Computed values

formula & space group & case & method & result & measured \\
\hline
Cl6Mn2Pb & P-31m, No. 162 & (21-31) surface plane & r2SCAN+U+rVV10 & surface energy 0.37 J/m2 & - \\
Nb5Te4 & I4/m, No. 87 & (110) surface plane & r²SCAN & surface energy 0.36 J/m2 & - \\
SrMgCrF7 & P21/c & - & r2SCAN+U & shear modulus 28 GPa; Young's modulus 72 GPa & - \\
chalcopyrite zinc silicon diarsenide & I-42d, No. 122 & - & Boltzmann equation in the hybrid HSE06 & share of the lattice thermal conductivity that is tunnelling between modes at 300 K by the Boltzmann equation in HSE06 0.75 %; ratio of the best direction's lattice thermal conductivity to the worst's at 300 K by the Boltzmann equation in HSE06 1.02; lattice thermal conductivity in its worst direction at 300 K by the Boltzmann equation in HSE06 20.76 W/(m K); mean width of the phonons, as a share of their frequency, in HSE06 at 300 K 0.5 %; mean lattice thermal conductivity at 300 K by the Boltzmann equation in HSE06 21.04 W/(m K) & thermal conductivity = 14 W/(m K) (300 K) \\
CaNb2O6 & Pbcn & - & Boltzmann equation in r2SCAN & share of the lattice thermal conductivity that is tunnelling between modes at 300 K by the Boltzmann equation in r2SCAN 14.00 %; ratio of the best direction's lattice thermal conductivity to the worst's at 300 K by the Boltzmann equation in r2SCAN 1.93; lattice thermal conductivity in its worst direction at 300 K by the Boltzmann equation in r2SCAN 2.98 W/(m K); mean width of the phonons, as a share of their frequency, at 300 K by the Boltzmann equation in r2SCAN 2.00 %; mean lattice thermal conductivity at 300 K by the Boltzmann equation in r2SCAN 3.96 W/(m K) & - \\
D019 yttrium trialuminide & P63/mmc, No. 194 & wavelength: 633, thickness: 10 & r2SCAN, from the optical spectrum & plasma energy of the free electrons 4.44 eV & - \\
MgGaCrO4 & P4122 & - & r2SCAN+U & bulk modulus 199 GPa & - \\
C2UZr & R-3m, No. 166 & (10-14) surface plane & r²SCAN & surface energy 1.48 J/m2 & - \\
ZnAs & Pbca & temperature: 600, carriers: electrons, doping: 19 & r²SCAN & ratio of the best axis's peak power factor with electrons at 600 K by AMSET to the worst axis's at that doping 1.4; peak figure of merit with electrons at 600 K for an assumed lattice 1.53; electrons' deformation potential 2.6 eV; electronic permittivity, as AMSET was given it 16.4 & - \\
Ca3Mn2Si3O12 & I41/a & - & harmonic phonons (r2SCAN+U, with PBEsol+U's Born charges) & root-mean-square displacement of O along one axis at 298 K by r2SCAN+U 0.077 Å; mean frequency of O's phonons by r2SCAN+U 485 cm⁻¹ & - \\
ordered In0.5GaAl0.5O3 & C2/c, No. 15 & - & an independent-particle absorption spectrum (r2SCAN, shifted to HSE06's gap) & calculated height of the onset of absorption above the band gap 0.15 eV; birefringence at 589 nm 0.044; refractive index at 589 nm 1.87 & - \\
Er2Rh3Si & R-3m & - & r²SCAN & volume 16.8 Å³/atom & - \\
Ru3YZr2 & P4/mmm, No. 123 & - & r²SCAN & volume 18.1 Å³/atom & - \\
hexagonal barium zirconium selenide & - & - & r2SCAN+rVV10 & magnetic moment 0.00 μB/atom & - \\
Ga2GeO5 & I41/amd, No. 141 & temperature: 300 & HSE06 & lattice thermal conductivity along c at 300 K by the Boltzmann equation in HSE06 2.09 W/(m K) & - \\
α-copper(II) orthovanadate & - & - & Boltzmann equation in r2SCAN+U & share of the lattice thermal conductivity that is tunnelling between modes at 300 K by the Boltzmann equation in r2SCAN+U 14.88 %; mean width of the phonons, as a share of their frequency, at 300 K by the Boltzmann equation in r2SCAN+U 3.82 % & - \\